rock-salt ZrC (space group Fm-3m) / MACE-MPA-0 (machine-learned potential) / shear modulus (Hill average) 187.8 GPa / Young's modulus (Hill average) 459.7 GPa / elastic constant C11 528.4 GPa / elastic constant C12 151.7 GPa / elastic constant C44 187.5 GPa [measured: shear modulus 162 GPa, Young's modulus 402 GPa (nanoindentation), C11 472 GPa (single crystal, 298 K, carbon-deficient, ZrC0.89 to ZrC0.94), C12 98.7 GPa (single crystal, 298 K, carbon-deficient, ZrC0.89 to ZrC0.94), C44 159.3 GPa (single crystal, 298 K, carbon-deficient, ZrC0.89 to ZrC0.94)]
trigonal C1 Si3 (space group P3m1) / PET-OMat-S (machine-learned potential) / shear modulus (Hill average) 66.02 GPa / Young's modulus (Hill average) 165.5 GPa / elastic constant C11 165.6 GPa / elastic constant C12 45.58 GPa / elastic constant C13 86.39 GPa / elastic constant C33 306.6 GPa